Simulation summary

HSE06 hybrid DFT gives tetragonal ordered Ta0.8Nb0.2 [I4/m] a density of states within about 0.4 eV of the Fermi level of 1.090 states/eV per atom.
MACE-MPA-0 (machine-learned potential) gives tetragonal Li4IrO4 [I4/m] (remark: not the ground state; doubtful: it relaxed to a cell whose proportions differ from the given one's by over 8%) a bulk modulus of 52 GPa.
HSE06 hybrid DFT gives chalcopyrite GaAlAs2 [I-42d] a computed smallest direct gap of 2.078 eV.
HSE06 hybrid DFT gives hexagonal perovskite CsVCl3(11-20) surface (thickness t = 10.8 Å) (remark: not the ground state) a computed band gap of 2.73 eV.
HSE06 hybrid DFT gives Y_Ca (site 2 of 2) in orthorhombic CaPd3Si2 [Imm2] (1 of 6 replaced) a density of states within about 0.4 eV of the Fermi level of 0.303 states/eV per atom.
DFT-LDA predicts that neutral V_Ge (site 11 of 11) in triclinic ordered Sn0.3125Ge0.6875 [P1] (48-atom host supercell) (remark: doubtful) has a density of states within about 0.4 eV of the Fermi level of 0.186 states/eV per atom.
PET-MAD-S 1.6 (machine-learned potential) predicts that the (010) surface of CuSnBiTe3 [P21/m] (8.5 Å film) has a surface energy of 0.24 J/m2.
HSE06+D3(BJ) predicts that monoclinic HfSn2S2Te4 [Cm] has a computed band gap of 0.00 eV.
DFT-LDA predicts that Pb2Cd2SnSe5 [R-3m] (remark: doubtful: it includes the strain energy of another functional's geometry) has a formation energy of -0.47 eV/atom.
r²SCAN+rVV10 predicts that Bi2Ge3O9 [P63/m] has a lattice constant a of 6.953 Å and a lattice constant c of 9.804 Å. Experimentally, Bi2Ge3O9 (P63/m) has a = 7.006, c = 9.786 Å (diffraction).
DFT (PBEsol) predicts that orthorhombic VW5Mo6(001) surface [Immm] (thickness t = 6.6 Å) has a density of states within about 0.2 eV of the Fermi level of 0.948 states/eV per atom.
PET-OMat-S (machine-learned potential) predicts that the (110) surface of Nb2MnPd [P4/mmm] (6.1 Å film) has a surface energy of 1.92 J/m2.
HSE06 hybrid DFT predicts that neutral V_Zr (next to 2 C and 4 N) in orthorhombic Hf6Zr2CN7 [Pmmm] (32-atom host supercell) has a density of states within about 0.4 eV of the Fermi level of 0.200 states/eV per atom.
HSE06 hybrid DFT predicts that tetragonal YRuSn3(100) surface [I4mm] (thickness t = 9.3 Å) (remark: doubtful: it includes the strain energy of another functional's geometry) has a surface energy of 0.79 J/m2.
HSE06 hybrid DFT predicts that Nb5WC3N3 [P3m1] has a density of states within about 0.4 eV of the Fermi level of 0.284 states/eV per atom.
DFT (PBEsol) predicts that orthorhombic Hf2WTiO8(010) surface [Cmm2] (thickness t = 10.1 Å) has a net magnetic moment of 0.11 μB/atom.